In the lab, HfSe2 (P-3m1) shows a smallest direct gap of 2.02 eV (1T, reflectivity). Calculations on 1T-HfSe2 [P-3m1] with GW (G0W0@PBE) yield a calculated minimum direct band gap of 2.141 eV.
Calculations on ordered AlAs0.75Sb0.25 [Cm] (+3% biaxial strain in the (010) plane) with HSE06@PBE yield a calculated minimum direct band gap of 1.276 eV.
Calculations on a sheet of PtSSe (+4.8% biaxial strain in its plane) with DFT (LDA) yield a calculated minimum direct band gap of 1.213 eV.
Measurements on GaP (F-43m) find a smallest direct gap of 2.78 eV (298 K, at zone centre). With GW (G0W0@PBEsol), we obtain for zinc-blende GaP a calculated minimum direct band gap of 2.400 eV.
With DFT (LDA), we obtain for Li2As3 [C2/m] a calculated minimum direct band gap of 0.482 eV.
Measurements on unstrained CdF2 (Fm-3m) find a smallest direct gap of 8.7 eV. Calculations on cubic CdF2 (-4.5% uniaxial strain along [110]) with HSE06@PBE yield a calculated minimum direct band gap of 5.509 eV.
In the lab, TiO2 (P42/mnm) shows a smallest direct gap of 3.2 eV (rutile). Calculations on rutile TiO2 [P42/mnm] with DFT-r2SCAN yield a calculated minimum direct band gap of 2.325 eV.
Experimentally, Al0.5In0.5N (alloy, wurtzite, P63mc) has an optical gap of 2.56 eV (film, sputtered on sapphire, degenerate n-type 10^20-10^21 cm-3, Burstein-Moss shifted). Calculations on InAlN2 [I-42d] (+1.2% biaxial strain in the (001) plane) with HSE06@PBE yield a calculated minimum direct band gap of 2.393 eV.
In experiments on SiC (3C, F-43m), the smallest direct gap is 6.0 eV (298 K). Calculations on 4H-SiC [P63mc] (started as P63mc) with GFN1-xTB (tight binding) yield a calculated minimum direct band gap of 3.118 eV.
Calculations on an ultrathin sheet of MgCl2 with PBE0@PBE yield a calculated minimum direct band gap of 8.245 eV.
In experiments on BaTiO3 (Pm-3m) at ambient pressure, the band gap is 3.41 eV (thermal gap from high-temperature equilibrium conductivity (above 600 C), conductivity minimum vs PO2). With DFT (LDA), we obtain for cubic perovskite BaTiO3 (at 4 GPa) a calculated minimum direct band gap of 1.803 eV.
Experimentally, SrTiO3 (perovskite, Pm-3m) has a smallest direct gap of 3.75 eV (ellipsometry). With DFT-PBEsol, we obtain for SrTiO3 [P4mm] a calculated minimum direct band gap of 2.282 eV.
As measured, AlP (zincblende, F-43m) has a smallest direct gap of 3.63 eV (at zone centre, extrapolated to 0 K). With DFT-PBEsol, we obtain for wurtzite AlP a calculated minimum direct band gap of 2.330 eV.
Calculations on ordered Hf0.25Zr0.75O2 [Amm2] with PBE0@PBE yield a calculated minimum direct band gap of 6.979 eV.
Calculations on MgGeSSe [R3m] with mBJ yield a calculated minimum direct band gap of 1.692 eV.
With SCAN, we obtain for CuScF4 [R-3m] a calculated minimum direct band gap of 1.056 eV.
With PBEsol+D3(BJ), we obtain for an ultrathin sheet of GaTe a calculated minimum direct band gap of 1.993 eV.
With DFT-HSE06, we obtain for GeSi2 [Cm] a calculated minimum direct band gap of 1.097 eV.
Calculations on BaCdF2Cl2 [R-3m] (on the lattice of BaHgF2Cl2) with HSE06@PBE yield a calculated minimum direct band gap of 5.162 eV.
With r2SCANh, we obtain for berlinite (AlPO4) [P3121] a calculated minimum direct band gap of 7.346 eV.
Calculations on HfSiO4 [F-43m] with TASK yield a calculated minimum direct band gap of 7.571 eV.
Calculations on ZnCdHfGeO6 [R3] with DFT-PBE yield a calculated minimum direct band gap of 2.350 eV.
When HfO2 (phase not stated) is measured, the smallest direct gap is 5.9 eV. With GW (G0W0@PBE), we obtain for tetragonal HfO2 a calculated minimum direct band gap of 6.500 eV.
Experimentally, WMoS2Se2 (alloy, P63/mmc) has an optical gap of 1.74 eV (nanostructure, UV-Vis absorbance). With DFT (LDA), we obtain for WMoS2Se2 [P3m1] (at 2 GPa) a calculated minimum direct band gap of 1.256 eV.
In the lab, unstrained Rh2O3 (III, Pbca) shows a band gap of 1.2 eV. With DFT-PBE, we obtain for alpha-Rh2O3 (+3% biaxial strain in the (0001) plane, other dimensions held) a calculated minimum direct band gap of 0.621 eV.
With PBE0, we obtain for Y4Bi2NbSbO14 [C2/m] a calculated minimum direct band gap of 3.920 eV.
Calculations on AuBiCl4 [Cmmm] (at 1.5 GPa) with revPBE+D3(BJ) yield a calculated minimum direct band gap of 0.991 eV.
With TPSS, we obtain for AlB5N6 [Amm2] (at 1 GPa) a calculated minimum direct band gap of 3.223 eV.
Calculations on SnOS [P213] with B3LYP yield a calculated minimum direct band gap of 1.168 eV.
With DFT-HSE06, we obtain for Hf2SnSe6 [P-3m1] a calculated minimum direct band gap of 1.671 eV.
Calculations on Mg3CdZn4O8 [Pm] (+3% biaxial strain in the (001) plane) with DFT-PBE yield a calculated minimum direct band gap of 1.275 eV.
With DFT-PBEsol, we obtain for stannite Cu2CdSiTe4 a calculated minimum direct band gap of 0.385 eV.